Fe₃AlB₄ in #47 by LDA -> net spin moment 0.37 μB per atom
Mn₂SnGe in #107, +3% biaxial strain in the (001) plane by r2SCAN+SOC -> cell volume per atom 15.4 Å^3/atom
C₂₀H₁₄N₂ in #2, at 2 GPa by r2SCAN+D3(BJ) -> electron effective mass 2.30 m_0
In₅Ga₃Se₈ in #6 by evGW@r2SCAN -> theoretical smallest direct gap 1.823 eV
gold(III) chloride (AuCl₃) in #14, at 2 GPa by r2SCAN+D3(BJ) -> unit cell dimension a 6.176 Å, lattice parameter b 10.66 Å, lattice parameter c 6.019 Å, mass density 5.408 g/cm³, avg. NN distance r_NN 2.281 Å, shortest Au–neighbor distance in the first coordination shell 2.258 Å; vs experiment: AuCl3 (P21/c): a = 6.57, b = 11.04, c = 6.44 Å (X-ray cell quoted from Acta Cryst. 11, on the paper's own axes); AuCl3 (P21/c) at ambient pressure: density = 4.7 g/cm³
VCu₃ in #221, on the lattice of VIr3 by LDA (VWN) -> N(E) within ~0.2 eV of E_F 0.714 states/eV per atom, Fermi-surface average of v_F 3.480 10⁵ m/s, spin polarization ratio near the Fermi energy -4.37 %, largest local spin magnetic moment μ_spin 2.043 μ_B
PbMg2O3 in Immm by GGA-PBEsol -> enthalpy of formation -2.08 eV/atom
FeRh2Ag in P4/mmm by SevenNet-0 (machine-learned potential) (remark: not the ground state; doubtful: it relaxed to a cell whose proportions differ from the given one's by over 8%) -> lowest q = 0 optical phonon frequency ν_opt (minus sign if imaginary) 93.03 cm⁻¹
RuPd₃Co₂ in #156 by r²SCAN -> cell volume per atom 13.6 Å^3/atom
ReNi5Al in P4/mmm by rev-vdW-DF2 -> N(E) within ~0.4 eV of E_F 0.893 states/eV per atom
PbHg₂SSe₂ in #36 by r²SCAN (remark: without LO-TO splitting) -> highest optical phonon frequency at Γ 251 cm⁻¹
chalcopyrite CdGeAs2 in I-42d, at 0.5 GPa by r²SCAN -> change in cell volume -0.784 %
calcium copper oxychloride (Ca₂CuO₂Cl₂) in #139 by LAK -> N(E) within ~0.2 eV of E_F 0.120 states/eV per atom
AgZnNbO₄ in #5, C2 order by r²SCAN -> cell volume per atom 12.5 Å^3/atom
V₈Pt in #139 by r²SCAN -> enthalpy of formation -0.23 eV/atom
Au₂ZnGeSe₄ in #31 by PET-OMAD-S (machine-learned potential) -> cell volume per atom 23.7 Å^3/atom
pyrochlore Lu2V2O7 in Fd-3m, at 4 GPa by TASK -> N(E) within ~0.4 eV of E_F 0.258 states/eV per atom, spin polarization ratio near the Fermi energy 100 %, largest local spin magnetic moment μ_spin 1.124 μ_B; vs experiment: Lu2V2O7 (Fd-3m) at ambient pressure: ordered moment = 0.95 μB (powder, for V, 5 K, SQUID saturation moment per V)
CoAgSn₂ in #164 by rSCAN -> N(E) within ~0.2 eV of E_F 0.608 states/eV per atom, Fermi-surface average of v_F 5.790 10⁵ m/s
SnTaSe₄ in #12 by rev-vdW-DF2 -> cell volume per atom 24.8 Å^3/atom
Ti₄Co₂AgIn₄ in #10, +2.4% biaxial strain in the (001) plane by r²SCAN -> theoretical bandgap 0.00 eV
Sr₂CdSb₂ in #36 by HSE12s -> theoretical smallest direct gap 1.245 eV
Mg₂Zn₂SeTe₃ in #156 by PBEsol+U -> theoretical smallest direct gap 1.491 eV
C₂₄H₁₈N₆ in #2, +2.4% biaxial strain in the (010) plane by HSE06+D3 -> theoretical smallest direct gap 0.604 eV
VNi2Si in P21/m, at 10 GPa by WC -> N(E) within ~0.2 eV of E_F 0.677 states/eV per atom
Ti2WCr3 in P4/mmm by r²SCAN -> net spin moment 0.59 μB per atom
SrCuO₂ in #123, on the lattice of SrAgO2 by GGA-PBEsol -> second-order elastic constant C13 15.39 GPa, second-order elastic constant C33 132.6 GPa, second-order elastic constant C44 35.11 GPa, Hill-averaged Poisson ratio 0.232, longitudinal acoustic velocity (polycrystalline average) 4.784 km s⁻¹, isotropic aggregate V_S 2.827 km s⁻¹
Mg₃PtAg₂ in #123 by SCAN -> N(E) within ~0.2 eV of E_F 0.310 states/eV per atom
Hg₂MgSSe₂ in #164 by r²SCAN -> enthalpy of formation -0.48 eV/atom
Cu₇Pb in #139 by MACE-MPA-0 (machine-learned potential) -> lowest q = 0 optical phonon frequency ν_opt (minus sign if imaginary) 37.27 cm⁻¹
CuCo₃Ni₂ in #38 by r²SCAN -> cell volume per atom 10.8 Å^3/atom
Sc₆Ni₃Zn₃BC₂ in #12 by N12 (remark: doubtful: it includes the strain energy of another functional's geometry) -> enthalpy of formation -0.30 eV/atom
InAl₄N₂P₃ in #160, -1% biaxial strain in the (0001) plane by GW (G0W0@r2SCAN) -> theoretical bandgap 0.87 eV